Computed values

| Compound | Space group | Case | Functional | Remark | V/N [Å3/atom] | experiment |
|---|---|---|---|---|---|---|
| SrTiF6 | R-3m | -1.5% biaxial strain in the (0001) plane | MACE-MPA-0 (machine-learned potential) | - | 13.6 | - |
| Mg$_{3}$Zn$_{3}$S$_{4}$Te$_{2}$ | P3m1, #156 | - | HISS | - | 24.1 | - |
| MnPd | Cmmm, #65 | - | HSE | not the ground state; doubtful: it relaxed to a cell whose proportions differ from the given one's by over 8% | 15.7 | MnPd (P4/mmm): volume = 14.84 Å³/atom (diffraction) |
| CdHgZn$_{2}$Se$_{4}$ | P$\bar{4}$2m, #111 | - | PET-OMAD-S (machine-learned potential) | - | 25.2 | - |
| InGa$_{4}$P$_{2}$Sb$_{3}$ | R3m, #160 | - | HSE12 | - | 26.3 | - |
| Zr$_{3}$TiN$_{4}$O$_{2}$ | Cm, #8 | - | r²SCAN | - | 13.1 | - |
| CuAuF$_{4}$ | C2/m, #12 | - | DFT-LDA | - | 12.4 | - |
| Al$_{3}$BP$_{3}$As | Pmm2, #25 | biaxially strained by -1.5% in the (001) plane | optB86b-vdW | - | 18.4 | - |
| Ba2CoAuN | P4/mmm | at 4.5 GPa | HSE | - | 21.9 | - |
| HfFeIrIn | F$\bar{4}$3m, #216 | biaxially strained by -2.4% in the (110) plane | r²SCAN | - | 15.4 | - |
| K$_{2}$Mg$_{2}$PSb | P4mm, #99 | - | r²SCAN | - | 28.4 | - |
| WRu$_{2}$Zn | Fm$\bar{3}$m, #225 | under 2.5 GPa | vdW-DF3-opt1 | - | 13.8 | - |
| Mg6GeO8 | Fm-3m | -3% biaxial strain in the (001) plane | PET-OMAD-S (machine-learned potential) | - | 9.5 | - |
| Cu$_{6}$SnWSe$_{4}$S$_{4}$ | Imm2, #44 | biaxially strained by +2.4% in the (010) plane | PET-OMat-S (machine-learned potential) | - | 22.1 | - |
| Lu$_{2}$Si$_{2}$O$_{7}$ | Fd$\bar{3}$m, #227 | - | DFT-LDA | - | 9.6 | Lu2Si2O7 (C2/m): volume = 12.51 Å³/atom (293 K, diffraction) |
| Sc$_{3}$GeSe$_{2}$ | Immm, #71 | uniaxially strained by -1.5% along [100] | HSE12 | - | 20.3 | - |